Q: What does GGA-PBEsol give for a neutral Te-on-Zn antisite in HgZnTe2 in R3m (28-atom cell)?
A: The calculated widest gap near the Fermi level is 0.344 eV and the calculated gap between filled and empty levels is 0.344 eV.

Q: What does revTPSS give for a neutral Pt vacancy in pyrite-type PtP2 in Pa-3 (24-atom cell)?
A: The calculated widest gap near the Fermi level is 0.314 eV and the calculated gap between filled and empty levels is 0.000 eV.

Task: estimate the HSE result for AgCuO in Cmme, orthorhombic.
Answer: calculated widest gap near the Fermi level 1.510 eV and calculated gap between filled and empty levels 1.510 eV

Task: estimate the PBE0@PBE result for a P-for-O substitution (P_O) (site 3 of 4) in orthorhombic lanthanum tantalate (1 out of 16) (remark: doubtful).
Answer: calculated widest gap near the Fermi level 2.212 eV

Q: What does LAK give for C substituting for N (site 2 of 3) in B2NP in Cm (1 in 6)?
A: The calculated widest gap near the Fermi level is 0.719 eV and the calculated gap between filled and empty levels is 0.000 eV.

Task: estimate the HSE06@PBE result for a neutral Hf-on-Si antisite (site 2 of 2) in HfZrSi2O8 in I-4m2 (36-atom cell).
Answer: calculated widest gap near the Fermi level 6.763 eV and calculated gap between filled and empty levels 6.763 eV

Task: estimate the GGA-PBE result for a Ge-for-Al substitution (Ge_Al) (site 5 of 6) in Al2AsSb in Cm, monoclinic (4.17% Ge substitution).
Answer: calculated widest gap near the Fermi level 0.359 eV and calculated gap between filled and empty levels 0.000 eV

Task: estimate the LDA result for Ga2CS in P3m1, trigonal (with +2% equibiaxial strain parallel to (0001) in the ordered crystal's frame).
Answer: calculated widest gap near the Fermi level 0.810 eV and calculated gap between filled and empty levels 0.810 eV

Task: estimate the GFN1-xTB (tight binding) result for WSSe in P-3m1.
Answer: calculated widest gap near the Fermi level 1.452 eV and calculated gap between filled and empty levels 1.452 eV
When WSSe (P3m1) is measured, the optical gap is 1.84 eV (film, 1 layer, photoluminescence band centre).

Q: What does LDA give for an As-for-Se substitution (As_Se) in Al4SeS3 in P3m1, trigonal (1 out of 4) (remark: doubtful)?
A: The calculated widest gap near the Fermi level is 0.806 eV.

Task: estimate the r²SCAN result for a neutral N vacancy defect (Vac_N) (next to 2 Sc and 4 Y) in Y2Sc2InN5 in C2/m, monoclinic (supercell size: 30 atoms).
Answer: calculated widest gap near the Fermi level 0.875 eV and calculated gap between filled and empty levels 0.000 eV

Task: estimate the LDA result for InAlPAs in Pm, monoclinic.
Answer: calculated widest gap near the Fermi level 0.970 eV and calculated gap between filled and empty levels 0.970 eV